First-principles data

In the lab, unstrained CoPt3 (Pm-3m) shows an ordered moment of 1.64 μB (for Co, polarized neutron diffraction). According to BEEF-vdW, CoPt3 [Pm-3m] (+1.5% uniaxial strain along [110], other dimensions held) has a largest single-site spin moment (m_max) of 2.061 Bohr magnetons and a uniaxial tensile stress (negative in compression) of 4.532 GPa.

At the OFR2 level, cubic intermetallic MgY2Ag [#225] shows a formation enthalpy of -0.16 eV atom⁻¹.

According to EAM (force field), TaTi3 [I4/mmm] has a V/N of 17.7 A^3/atom.

At the B3LYP level, orthorhombic Ba4AgAuO6 (barium silver gold oxide) [#63] (P = 20 GPa) shows a calculated electronic band gap of 3.07 eV.

According to HSEsol, trigonal CsCdIrCl6 (cesium cadmium iridium chloride) [#149] (remark: doubtful) has a hole effective mass (harmonic mean over directions) of 2.691 m_0.

At the r2SCAN+rVV10 level, triclinic C22H12O4 [#2] shows a CBM effective mass of 2.66 m_0.

According to r2SCAN, trigonal Mg6S2SeTe3 [#156] has a hole effective mass (harmonic mean over directions) of 0.554 m_0.

According to LDA, monoclinic intermetallic Ag2CuIn2 [#12] ((010) biaxial strain, ε = +1.5%) has a V/N of 17.8 A^3/atom.

At the r2SCAN+D3(BJ) level, tetragonal LaSi2 (lanthanum silicide) [#141] (constrained to the YSi2 lattice) shows a near-Fermi-level density of states (DOS, window half-width ≈ 0.2 eV) of 0.435 states/eV per atom.

According to HSE06, SbIn3S4Te2 [Cm] has a V/N of 33.2 A^3/atom.

According to HSE06, tetragonal PbNa2SiSe4 [#121] (constrained to the Na2BaSiSe4 lattice) has a calculated electronic band gap of 2.36 eV.

According to r2SCAN, tetragonal YFeIrSi2 (yttrium iron iridium silicide) [#119] ((001) biaxial strain, ε = -1%) has a near-Fermi-level density of states (DOS, window half-width ≈ 0.2 eV) of 0.428 states/eV per atom, a strain energy of 3.482 meV/atom and a mean in-plane stress σ∥ (positive = tensile) of -3.522 GPa.

At the r2SCAN+SOC level, AuCu3-type Al3Pu shows a net magnetization of 0.00 μB/atom.

At the MACE-MPA-0 (machine-learned potential) level, tetragonal intermetallic CrPd9Au2 [#139] (I4/mmm atomic arrangement with 56% mixed pairs) shows an energy per atom referenced to the P4/mmm atomic arrangement of 1.305 meV/atom.

According to r2SCAN, hexagonal SrNiCuSi (strontium nickel copper silicide) [#186] has a V/N of 18.9 A^3/atom.

At the LDA+U level, trigonal ULa2O6 (uranium lanthanum oxide) [#164] shows a lowest q = 0 optical phonon frequency ν_opt (minus sign if imaginary) of 81.95 cm^-1, a relative permittivity εr (electronic contribution, averaged over directions) of 5.843, a polarization-averaged long-wavelength refractive index of 2.417 and an optical birefringence (extraordinary minus ordinary) of -0.164.

At the r2SCAN+rVV10 level, triclinic C6H4F8N2O6 [#2] (uniaxial [100] strain of -0.5%) shows a calculated min. direct gap of 4.828 eV.

At the HSE06 level, CoPt5 [C2/m] (at 16 GPa) shows a calculated electronic band gap of 0.00 eV.

According to PBEsol, Pt2Cu2Al [R-3m] has an elastic stiffness c33 of 327.6 GPa, an elastic stiffness c44 of 48.90 GPa, a Poisson's ratio (Voigt–Reuss–Hill average) of 0.343, a longitudinal wave velocity of the polycrystalline aggregate of 4.657 km s⁻¹, a transverse wave speed cT in a polycrystalline solid of 2.278 km s⁻¹ and a Debye temperature derived from elastic moduli of 319.1 K.

According to HSE06, Zn2Hg2SSe3 [R3m] (on the lattice of Cd2Hg2SSe3) has a calculated min. direct gap of 0.376 eV.

At the r2SCAN level, Ti2Se [P63/mmc] shows a formation enthalpy of -0.82 eV atom⁻¹.

According to r2SCAN, monoclinic Zn4Mg6Se2TeS7 [#6] has a formation enthalpy of -1.23 eV atom⁻¹.

At the PBEsol level, W3Co2Al3 [P-62m] (on the lattice of Ti3Co2Al3) shows a B0 of 200 GPa.

At the PET-OMat-S (machine-learned potential) level, trigonal Ta2Li2Se3S [#156] shows a lowest q = 0 optical phonon frequency ν_opt (minus sign if imaginary) of 38.40 cm^-1.

At the AM05 level, TiRuCu [I4mm] shows a V/N of 13.5 A^3/atom.

At the PBEsol level, orthorhombic Ga4BPAs4 [#44] ((100) biaxial strain, ε = +1%) (remark: doubtful: the gap is so narrow that the bands may be crossed or inverted) shows a calculated electronic band gap of 0.14 eV.

According to mBEEF, gamma-MnS [#186] (P = 6 GPa) (remark: not the ground state) has a net magnetization of 0.37 μB/atom.

According to optB88-vdW, triclinic C10H8N2O2S [#2] (remark: doubtful) has a hole effective mass (harmonic mean over directions) of 3.429 m_0.

At the PBEsol+DMFT level, NiB4 [R-3m] shows a largest lasting magnetic moment of any d shell in the paramagnetic regime of 0.017 Bohr magnetons, a largest instantaneous d-shell moment m_inst of 1.050 Bohr magnetons and a QP mass enhancement of 1.058.

At the r2SCAN+rVV10 level, SnSiC2 [Pmm2] shows a volumetric mass density of 4.681 g/cm^3, a mean nearest-neighbor separation of 1.840 Å, a cell length a of 2.616 Å, a lattice parameter b of 3.090 Å, a lattice parameter c of 7.497 Å and a ⟨d⟩ from the Sn site to its 4 NNs of 2.482 Å.

According to BEEF-vdW, V6MnCo [Cmmm] (at 10 GPa) has a near-Fermi-level density of states (DOS, window half-width ≈ 0.4 eV) of 0.859 states/eV per atom.

According to MS-B86bl, Co3Ni2Cu2 [R3m] (at 9 GPa) has a calculated electronic band gap of 0.00 eV.